DFT results

According to vdW-DF-cx, C<sub>20</sub>H<sub>20</sub>F<sub>6</sub>O<sub>4</sub>PS<sub>12</sub> (P-1) has an electronic density of states near the Fermi level (within about 0.4 eV) of 0.069 states/eV per atom.
At the SevenNet-l3i5 (machine-learned potential) level, AgW<sub>4</sub> (I4/m) (remark: without LO-TO splitting) shows a maximum zone-center phonon frequency (no LO-TO splitting) of 197 cm^-1.
At the TM level, CuSiY (P4/nmm) (P = 1.5 GPa) shows a calculated bandgap energy of 0.00 eV.
At the PBEsol level, AlO<sub>4</sub>W (Cmmm) shows an atomic volume of 10.0 A^3/atom. Experimentally, AlO4W (C2/m) has a volume of 9.78 Å³/atom (diffraction).
According to SevenNet-0 (machine-learned potential), Al<sub>5</sub>Fe (P-62m) has a Hill shear modulus of 39.87 GPa, a modulus of elasticity (Hill average) of 106.8 GPa, an elastic stiffness c11 of 177.1 GPa, an elastic stiffness c12 of 94.52 GPa, an elastic stiffness c13 of 72.25 GPa and an elastic stiffness c33 of 166.7 GPa.
According to r2SCAN, Hf<sub>2</sub>SnV (P4/mmm) has a formation energy from the elements of -0.17 eV atom⁻¹.
According to PBEsol, NbWPtCu (Pmm2) (at 8 GPa) has an atomic volume of 14.4 A^3/atom.
At the r2SCAN level, BiCuPRb<sub>5</sub> (R3m) shows a calculated bandgap energy of 0.83 eV.
According to HSE06, Br<sub>2</sub>Fr<sub>3</sub>H (P-3m1) has an elastic stiffness c33 of 14.88 GPa, an elastic stiffness c44 of 7.33 GPa, a ν<sub>H</sub> of 0.279, a longitudinal acoustic velocity (polycrystalline average) of 1.790 km/s, a speed of sound (shear waves, polycrystal) of 0.991 km/s and a Debye temperature Θ<sub>D</sub> from the average sound velocity of 91.04 K.
At the PBEsol level, Co<sub>2</sub>FeGe (P4/mmm) ((001) in-plane biaxial strain of -1.6%) shows an atomic volume of 11.2 A^3/atom.
According to r2SCAN, CuGa<sub>2</sub>NiZn<sub>4</sub> (P4/mmm) has an electronic density of states near the Fermi level (within about 0.2 eV) of 0.313 states/eV per atom.
At the mBEEF level, AgCd<sub>3</sub>Sc<sub>8</sub> (C2/m) (shear strain of +3.38% between the [010] and [100] directions) shows a calculated bandgap energy of 0.00 eV.
At the HSE06+D3(BJ) level, 3R-TaS2 (R3m) (+1% biaxial strain in the (0001) plane) shows an electronic density of states near the Fermi level (within about 0.2 eV) of 0.533 states/eV per atom.
At the r2SCAN level, CuMn<sub>3</sub>Pt<sub>4</sub> (P4/mmm) (remark: not the ground state; doubtful: it relaxed to a cell whose proportions differ from the given one's by over 8%) shows an atomic volume of 14.6 A^3/atom.
At the PBEsol level, Cd<sub>2</sub>Mg<sub>2</sub>S<sub>3</sub>Se (R-3m) shows a formation energy from the elements of -0.97 eV atom⁻¹.
According to r2SCAN, CdH<sub>10</sub>K<sub>6</sub>Zn (I-42m) ((001) in-plane biaxial strain of -1%) has a harmonic average of the effective mass of holes over crystal directions of 2.178 m₀, a strain energy of 0.455 meV/atom and a mean biaxial stress (tension positive) of -0.305 GPa.